Calculated properties

| Formula | Space group | Case | measured | Functional | Result |
|---|---|---|---|---|---|
| AuPd4In | Cmmm | - | - | r2SCAN | energy of formation -0.3 eV per atom |
| SiSe2 | Ibam | - | a = 5.998, b = 9.669, c = 5.851 Å (diffraction, on the paper's own axes), density 3.65 g/cm³ | HSE06+D3 | lattice constant a 5.887 Å; lattice constant b 10.44 Å; lattice constant c 5.853 Å; density 3.437 g/cm³; mean distance to the nearest neighbour 2.275 Å; shortest distance from Si to its first shell of neighbours 2.275 Å |
| Ti2Nb4Ni9 | C2/m | - | - | r2SCAN | density 8.398 g/cm³; mean distance to the nearest neighbour 2.507 Å; lattice constant a 8.409 Å; lattice constant b 11.07 Å; lattice constant c 5.960 Å; β of the conventional cell 134.8 ° |
| ZrNb3Se8 | R-3m | +2.4% biaxial strain in the (0001) plane | - | r2SCAN | density of states within about 0.4 eV of the Fermi level 0.568 states/eV per atom |
| NiCo4Ga3 | P4/mmm | - | - | PBEsol | volume 11 Å³ per atom |
| Co5Cu2Ag7 | P4/mmm | - | - | MACE-MPA-0 (machine-learned potential) | energy of formation 0.4 eV per atom |
| Cs3BiAs6Se12 | P-3 | - | - | MS1 | hole mass (harmonic mean over directions) 2.196 m_e |
| C2H3AgClN | P2_1/m | - | - | r2SCAN+D3(BJ) | volume 13 Å³ per atom |
| LaMoN3 | P2_1/m | -1% biaxial strain in the (001) plane | - | HSE06 | volume 17 Å³ per atom |
| Ge6SnS3Se4 | Cm | - | - | MACE-MPA-0 (machine-learned potential) | bulk modulus 35 GPa |
| SnZr2Se3Te3 | P3m1 | - | - | HSE06 | calculated band gap 0.0 eV |
| Hg2Cd2SeTe3 | P3m1 | - | - | MACE-MPA-0 (machine-learned potential) | lowest optical phonon at the zone centre (negative if imaginary) 20.68 cm⁻¹ |